Simulation summary

Within DFT (PBEsol), Pd4Sb4TeSe3 (R3) is found to have a density of states within about 0.4 eV of the Fermi level of 0.411 states/eV per atom and an energy of mixing from PdSbSe and PdSbTe in the P213 structure of 10.02 meV/atom.
the Mn-Fe-Ni compound MnFeNi2 (P4/mmm) was studied in r2SCAN meta-GGA, where its density of states within about 0.4 eV of the Fermi level equals 0.645 states/eV per atom, its spin polarisation near the Fermi level equals -58.65 % and its largest spin moment on one atom equals 3.718 μB.
A two-dimensional structure of Mo4Se3STe4 was studied in rSCAN (remark: doubtful: it includes the strain energy of another functional's geometry), where its energy of mixing from MoSTe and MoSeTe as such sheets equals -2.078 meV/atom.
Within DFT (PBEsol), a neutral Sn-site vacancy (site 1 of 2) in Sn2Ge3Si3 (Pm) (relative to the pure elements, supercell of 32 atoms) (remark: doubtful: it includes the strain energy of another functional's geometry) is found to have a formation energy of 1.96 eV.
Within WC, a neutral B-on-As antisite (site 1 of 4) in Ga5BAs6 (Pmm2) (24-atom cell, from the pure elements) (remark: doubtful: it includes the strain energy of another functional's geometry) is found to have a formation energy of 2.25 eV.
Within DFT (PBE), the (100) surface of PdNiGeSi (Pmn21) (10.3 Å film) (remark: doubtful: it includes the strain energy of another functional's geometry) is found to have a surface energy of 1.36 J/m².
Within MACE-MPA-0 (machine-learned potential), rock-salt TiC (Fm-3m) is found to have a volume of 10.2 Å³ per atom. Experimentally, it has a volume of 10.13 Å³/atom (diffraction).
Within optB88-vdW, a S-for-Se substitution (site 1 of 3) in Hf2Se3Te (P3m1) (1 of 12 replaced) is found to have a density of states within about 0.4 eV of the Fermi level of 0.400 states/eV per atom.